Calculated properties

- rutile GeO2 (space group P42/mnm): PBE incompressibility 202 GPa [expt.: bulk modulus 250 GPa (rutile type)]
- ordered NbAs0.5P0.5 (space group Cm): PET-OMat-S (machine-learned potential) incompressibility 173 GPa
- NiCuSeTe (space group R3m): PET-OMat-S (machine-learned potential) incompressibility 85 GPa
- wurtzite cadmium(II) telluride (space group P6_3mc): LDA incompressibility 47 GPa [expt.: CdTe (F-43m): bulk modulus 42.4 GPa]
- orthorhombic SiSe2 (space group Ibam): PBEsol+D3(BJ) (remark: doubtful: it relaxed to a cell whose proportions differ from the given one's by over 8%) incompressibility 21 GPa
- ordered Si0.5Ge0.5 (space group P6_3/mmc): GFN1-xTB (tight binding) incompressibility 104 GPa
- elemental silicon, pressure: 8 GPa: GFN1-xTB (tight binding) incompressibility 129 GPa [expt.: Si (diamond, Fd-3m) at ambient pressure: bulk modulus 99 GPa]
- NiCo2Cu (space group R-3m): EAM (force field) incompressibility 161 GPa
- Pb2ZrGeO6 (space group Amm2): PBEsol incompressibility 103 GPa
- 2H-copper scandium oxide: PBEsol (remark: doubtful) incompressibility 149 GPa
- CoCu3 (space group P-6m2): EAM (force field) incompressibility 137 GPa
- In4GaAl2Sb7 (space group R3m): MACE-MPA-0 (machine-learned potential) incompressibility 44 GPa
- CuNi2Co (space group P2/m): EAM (force field) incompressibility 168 GPa
- zinc monoxide (space group F-43m): PBEsol+U incompressibility 145 GPa [expt.: ZnO (hexagonal, P63mc): bulk modulus 143 GPa (293 K, polycrystal average from single-crystal data)]
- WRe7 (space group Pmmm): PET-OMat-S (machine-learned potential) incompressibility 328 GPa
- ordered PbMgSe0.5Te1.5 (space group Pmmm): MACE-MPA-0 (machine-learned potential) incompressibility 43 GPa